Calculated properties

| compound | symmetry | system | functional | result | observed |
|---|---|---|---|---|---|
| ordered GaTe₀.₅Se₀.₅ | P6̄m2 | - | PET-OMAD-S+D3(BJ) (machine-learned potential) | shear modulus (Hill average) 20.64 GPa; Young's modulus (Hill average) 52.22 GPa; elastic constant C11 83.47 GPa; elastic constant C12 25.56 GPa; elastic constant C13 15.94 GPa; elastic constant C33 58.75 GPa | - |
| Mn1 O2 | Fd3̄m | biaxial ε_∥ = -2.25%, (001) plane | PBEsol | volume 10 Å³ per atom | unstrained Mn1 O2 (P42/mnm): volume 9.30 Å³/atom (diffraction) |
| rock-salt HfN | Fm-3m | - | PBE | elastic constant C44 125.9 GPa; Poisson's ratio (Hill average) 0.250; longitudinal speed of sound in a polycrystal 5.937 km/s; transverse speed of sound in a polycrystal 3.428 km/s; elastic Debye temperature 500.9 K | C44 150 GPa (295 K, neutron scattering), Poisson's ratio 0.25 (cubic), Debye temperature 421 K (B1, calorimetric, computed per mole of metal atoms, not per mole of all atoms, low-temperature specific heat) |
| Li2 O7 W2 | P1̄ | - | optB88-vdW | mean electron effective mass 3.57 electron masses | - |